Computed values

According to PBEsol, MgCd₂ZnO₄ (magnesium cadmium zinc oxide) (space group Cm) (under 5 GPa pressure) has a volume of 13 Å³/atom. According to MACE-MPA-0 (machine-learned potential), Sr₂TiSnO₆ (strontium titanium tin oxide) (space group I4/m) ((100) biaxial strain, ε = -4.5%) has a volume of 12 Å³/atom. At the PET-OMat-S (machine-learned potential) level, Zn₂SnGeN₄ (space group Pc) (uniaxial strain ε = -1% along [100]) shows a volume of 13 Å³/atom. According to MACE-MPA-0 (machine-learned potential), chromium phosphide (space group P6₃/mmc) has a volume of 12 Å³/atom. Measurements on CrP (Pnma) find a volume of 12.47 Å³/atom (diffraction). According to MACE-MPA-0 (machine-learned potential), Ca₂TiTaO₆ (calcium titanium tantalum oxide) (space group I4/m) has a volume of 12 Å³/atom. According to PBEsol, the W-Ru-Pt compound W₂RuPt (space group Pmm2) has a volume of 15 Å³/atom. According to SevenNet-0 (machine-learned potential), CSiGe2 (space group R3m) has a volume of 16 Å³/atom. According to PET-OMat-S+D3(BJ) (machine-learned potential), In₄Se₃S (space group P3m1) has a volume of 29 Å³/atom. At the PBEsol level, hexagonal iron germanide (without spin polarization) shows a volume of 14 Å³/atom. As measured, FeGe (P213) has a volume of 12.89 Å³/atom (diffraction). According to PBE+D3, cubic perovskite potassium magnesium hydride ((001) biaxial strain, ε = +1.5%) has a volume of 13 Å³/atom. When unstrained KMgH3 (Pm-3m) is measured, the volume is 13.04 Å³/atom (diffraction). At the PBE level, In₄P₂AsSb (space group Pmm2) (uniaxial strain ε = +0.75% along [010]) shows a volume of 30 Å³/atom. According to LDA, B1 titanium carbide has a volume of 10 Å³/atom. Measurements on it find a volume of 10.13 Å³/atom (diffraction).